First-principles data

Pb16ZrTi7O32 (space group Cm) by r2SCANh → ΔHf -2.1 eV atom⁻¹
hexagonal lanthanum oxysulfide by DFT (r2SCAN) → ΔHf -3.5 eV atom⁻¹; vs observed: formation enthalpy = -1724 kJ/mol (powder, average of compiled experimental values)
MoAs (molybdenum monoarsenide) (space group P6̄m2, #187) by DFT (r2SCAN) → ΔHf -0.3 eV atom⁻¹
ReWTi₂ (space group Fm3̄m, #225) by DFT (r2SCAN) → ΔHf -0.1 eV atom⁻¹
BiLiS₂ (space group R3̄m, #166) by DFT (r2SCAN) → ΔHf -0.8 eV atom⁻¹
PtRh₂Re (space group P4/mmm, #123) by DFT (r2SCAN) → ΔHf -0.2 eV atom⁻¹
Tm₂GeO₅ (space group Pnma, #62) by DFT (r2SCAN) → ΔHf -3.2 eV atom⁻¹
Ga₇Pd₁₂Sr₂ (space group P6̄, #174) by DFT (r2SCAN) → ΔHf -0.7 eV atom⁻¹
Ir₁₉Y₅P₁₂ (space group P6̄2m, #189) by DFT (r2SCAN) → ΔHf -0.9 eV atom⁻¹
BeZr₃O (space group Cmcm, #63) by DFT (r2SCAN) → ΔHf -1.3 eV atom⁻¹
Hf₂Sb₃Te (space group Pnnm, #58) by DFT (r2SCAN) → ΔHf -0.5 eV atom⁻¹
IrFe₂ (space group Cmcm, #63) by DFT (r2SCAN) → ΔHf -0.2 eV atom⁻¹
CaTiB₂O₆ (space group R3̄, #148) by hybrid DFT (HSE06) → ΔHf -2.9 eV atom⁻¹
ScTe₅ (space group Cmcm, #63) by hybrid DFT (HSE06) → ΔHf -0.6 eV atom⁻¹
Pb15CrTe16 (space group Im-3m) by HSEsol → ΔHf -0.4 eV atom⁻¹
CuPd₂Zr (space group I4/mmm, #139) by DFT (r2SCAN) → ΔHf -0.6 eV atom⁻¹
Ba2YTi3O8 (space group P4/mmm) by DFT (r2SCAN) → ΔHf -3.3 eV atom⁻¹
Ca2SnN2 (space group P42/mbc) by DFT (r2SCAN) → ΔHf -0.8 eV atom⁻¹
Ru₆Ca₄O₁₉ (space group I23, #197) by DFT (r2SCAN) → ΔHf -1.7 eV atom⁻¹
Mn5Fe (space group Cmmm) by DFT (r2SCAN) → ΔHf 0.0 eV atom⁻¹
Ir₂NbTi₃ (space group P4/mmm, #123) by DFT (r2SCAN) → ΔHf -0.7 eV atom⁻¹
double perovskite OsYSr₂O₆ by DFT (r2SCAN) → ΔHf -2.8 eV atom⁻¹
Ga₁₃Nb₅ (space group Cmmm, #65) by DFT (r2SCAN) → ΔHf -0.4 eV atom⁻¹
glaserite-type V₂ScK₃O₈ by DFT (r2SCAN) → ΔHf -2.8 eV atom⁻¹